Computed values

1. monoclinic Ba₂BiTaO₆ (C2/m): PBE Voigt–Reuss–Hill shear modulus 45.87 GPa, aggregate Young's modulus Y (VRH) 122.4 GPa, energy relative to the Fm3̄m phase -20.61 meV atom⁻¹, ν (Hill average) 0.334, vL (polycrystal) 4.845 km s⁻¹
2. tetragonal LaCuOSe (P4/nmm): LDA (VWN) electron effective mass 0.57 m0
3. orthorhombic TaWMo₂Se₈ (Pmm2), (010) in-plane biaxial strain of +3%: GFN1-xTB (tight binding) average volume per atom 20.1 A^3/atom
4. monoclinic ordered Ga₁.₅Al₀.₅O₃ (Cm), +1% strain applied along the [010] axis: PBEsol (remark: doubtful) hole conductivity effective mass (directional harmonic mean) 3.284 m0
5. rhombohedral PbSnTe₂ (R3̄m): LDA Voigt–Reuss–Hill shear modulus 31.82 GPa, aggregate Young's modulus Y (VRH) 78.73 GPa, C11 90.75 GPa, C12 20.47 GPa, C13 38.31 GPa
6. hexagonal ScTaSbP (P6̄m2), +1.2% strain applied along the [0001] axis: PET-MAD-S 1.6 (machine-learned potential) average volume per atom 20.1 A^3/atom
7. tetragonal Ag₆InSi (P4/mmm): PET-OMAD-S (machine-learned potential) B0 104 GPa
8. monoclinic Ba₂LaNbO₆ (C2/m), (001) in-plane biaxial strain of -1.2%: r2SCAN strain-induced change in total energy 2.551 meV atom⁻¹, direction-averaged in-plane stress σip (positive for tension) -2.151 GPa
9. hexagonal Mn₂P (P6̄2m), ISPIN = 1: PBE (remark: doubtful: it includes the strain energy of another functional's geometry) energy difference ΔE with respect to the ferromagnetically initialised state 147.8 meV per Mn atom
10. rhombohedral LiF₂H (R3̄m), (0001) biaxial strain, ε∥ = +2%, ε⊥ = 0: PBE (remark: without LO-TO splitting) highest Γ-point phonon frequency 1592 1/cm
11. FePtNi6 (Fm-3m), +2% biaxial strain in the (111) plane: PBE magnetic moment per atom 0.87 Bohr magnetons per atom
12. CsBr (Fm-3m), on the lattice of CsCl: PBEsol average electronic part of the relative permittivity 2.876, isotropically averaged refractive index n(λ → ∞) 1.696, signed birefringence (nε − nω) 0.000; vs experiment: unstrained CsBr (8-coordinated Cs): refractive index 1.698 (at 589 nm); unstrained CsBr (CsCl type, Pm-3m): electronic permittivity 2.8 (infrared reflectivity oscillator fit)
13. 3R-MoS₂ (R3m), +2% strain applied along the [0001] axis: GFN1-xTB (tight binding) (remark: doubtful: it relaxed to a cell whose proportions differ from the given one's by over 8%) average volume per atom 18.1 A^3/atom; vs experiment: unstrained MoS2 (R3m): volume 17.61 Å³/atom (diffraction)
14. cubic MgLi₂ (Fd3̄m), (001) in-plane biaxial strain of -1%: MEAM (force field) average volume per atom 20.4 A^3/atom
15. tetragonal SrN₂ (I4/mmm): PBEsol crystal density 4.348 g/cc, mean nearest-neighbour distance 1.661 Å, lattice parameter along the a axis 3.769 Å, c-axis lattice parameter 6.217 Å, mean distance between the strontium site and the 10 closest atoms 2.687 Å; vs experiment: a = 3.805, c = 6.296 Å (298 K, powder X-ray diffraction)
16. rhombohedral Zr₂OsCo₃ (R3̄m): MACE-MPA-0 (machine-learned potential) Voigt–Reuss–Hill shear modulus 60.68 GPa, aggregate Young's modulus Y (VRH) 164.5 GPa, C11 267.8 GPa, C12 144.1 GPa, C13 150.5 GPa, C33 277.2 GPa
17. orthorhombic MnFe₃ (Cmmm): MEAM (force field) Voigt–Reuss–Hill shear modulus 46.86 GPa, aggregate Young's modulus Y (VRH) 128.3 GPa, ν (Hill average) 0.369, vL (polycrystal) 5.404 km s⁻¹, S-wave velocity of the polycrystalline material 2.459 km s⁻¹, θD from the mean sound velocity 361.3 K
18. monoclinic Sn₂Si₃C₄Ge (Cm): SevenNet-l3i5 (machine-learned potential) (remark: without LO-TO splitting) highest Γ-point phonon frequency 928 1/cm
19. In2PAs (P-4m2): r2SCAN θD from the mean sound velocity 276.2 K
20. Cr₂GaC MAX phase: PBEsol lattice parameter along the a axis 2.838 Å, c-axis lattice parameter 12.39 Å, crystal density 7.138 g/cc, mean nearest-neighbour distance 2.116 Å, distance from carbon to the closest atom in its first coordination shell 1.948 Å, longest C–X distance (X = first-shell neighbor) 1.948 Å; vs experiment: a = 2.88, c = 12.61 Å, density 6.81 g/cm³ (theoretical density from lattice parameters)
21. AlS, sheet: HSE06@PBE electron affinity (EA) 3.19 eV
22. monoclinic ZrPtSe₄ (C2/m): LDA (remark: doubtful) near-Fermi-level density of states (DOS, window half-width ≈ 0.2 eV) 0.229 states/eV per atom
23. rhombohedral TaTi₄C₅ (R3̄m), -1.5% strain applied along the [0001] axis: r2SCAN average volume per atom 10.3 A^3/atom
24. trigonal Sn₃Pb₃C₄Ge₂ (P3m1): PET-OMAD-S (machine-learned potential) (remark: doubtful: it includes the strain energy of another functional's geometry) ΔHf 0.98 eV atom⁻¹